Computed values

As measured, MgGeO3 (phase not stated) has a formation enthalpy of -1208.3 kJ/mol (298 K). With DFT-PBEsol, we obtain for post-perovskite magnesium metagermanate (Cmcm, No. 63) a formation energy of -2.1 eV/atom.
With SCAN, we obtain for Ta2LuYO8 (P2, No. 3) (biaxially strained by +1.2% in the (010) plane) an electron effective mass m* of 1.89 mₑ.
With DFT (LDA), we obtain for TiNbO4 (P4/mmm, No. 123) an electronic density of states near the Fermi level (within about 0.2 eV) of 0.705 states/eV per atom, a spin polarization near EF of 66.54 % and a largest on-site spin moment of 0.438 Bohr magnetons.
Measurements on Ir (Fm-3m) find a volume of 14.15 Å³/atom (diffraction). Calculations on hcp iridium with DFT (LDA) yield an atomic volume of 14 A^3/atom.